DFT results

Within HSE, Ag2CdSnTe3S (space group Cm) is found to have a calculated minimum vertical gap between the valence and conduction bands of 0.64 eV, a theoretical density of 5.68 g/cm^3 and an energy relative to the most stable decomposition products of 23 meV per atom.
Within HSE, InAlP2 (space group #115) is found to have a calculated minimum vertical gap between the valence and conduction bands of 2.48 eV, a calculated SOC-corrected band gap of 2.21 eV, a theoretical density of 3.69 g/cm^3 and an energy relative to the most stable decomposition products of 16 meV per atom. Experiment gives In0.5Al0.5P (zincblende random alloy, F-43m) a smallest direct gap of 2.6 eV (film, low-temperature optical absorption).
Within HSE, zavaritskite (bismuth oxyfluoride) is found to have a calculated minimum vertical gap between the valence and conduction bands of 4.55 eV. Measurements on it find a band gap of 3.6 eV (approximate value).
Within HSE, iseite (Mn2Mo3O8) is found to have a calculated minimum vertical gap between the valence and conduction bands of 2.46 eV and a calculated SOC-corrected band gap of 2.41 eV.
Within HSE, GaTaBr8 (space group #63) is found to have a calculated minimum vertical gap between the valence and conduction bands of 3.09 eV.
Within r2SCANh, ilmenite-type CuVO3 (space group #148) is found to have a calculated minimum vertical gap between the valence and conduction bands of 1.40 eV, a theoretical density of 5.45 g/cm^3 and an energy relative to the most stable decomposition products of 48 meV per atom.
Within HSE, pyrochlore Y2Mn2O7 is found to have a calculated minimum vertical gap between the valence and conduction bands of 2.71 eV and a calculated SOC-corrected band gap of 2.70 eV.
cubic zirconia was studied in HSE, where its calculated minimum vertical gap between the valence and conduction bands equals 5.40 eV. Experiment gives ZrO2 (monoclinic, P21/c) a smallest direct gap of 5.3 eV (electron energy loss spectroscopy).